Within r²SCAN, antifluorite Rh2As is found to have a calculated bandgap energy of 0.00 eV.

Li2AgAsS4 (I-42m) was studied in HSE06, where its calculated bandgap energy equals 2.55 eV.

Within HSE06, beta-Ga2O3 is found to have a calculated bandgap energy of 4.17 eV. Measurements on Ga2O3 (C2/m) find a band gap of 4.56 eV (monoclinic beta, ceramic, UV-vis absorption).

NaN3 (R-3m) was studied in HSE06, where its calculated bandgap energy equals 5.35 eV.

Within HSE06, α-ZnP2 (P4_32_12) is found to have a calculated bandgap energy of 2.16 eV. In the lab, it shows a band gap of 2.21 eV (optical spectra).

Within r²SCAN, LiAl3P2Se2 (P-4m2) is found to have a calculated bandgap energy of 2.29 eV.

Within an optimally tuned hybrid, PF5 (P63/mmc) is found to have a calculated bandgap energy of 14.80 eV.

ScPd15Pb4 (P4/mmm) was studied in r²SCAN, where its calculated bandgap energy equals 0.00 eV.

double perovskite LiLa2NbO6 was studied in HSE06, where its calculated bandgap energy equals 5.16 eV.

Cs2B12H12 (Fm-3) was studied in HSE06, where its calculated bandgap energy equals 6.47 eV.

Within r²SCAN, ScRh4In3 (I4/mmm) is found to have a calculated bandgap energy of 0.00 eV.

Rb3(CO3)F (R-3c) was studied in TASK, where its calculated bandgap energy equals 6.78 eV.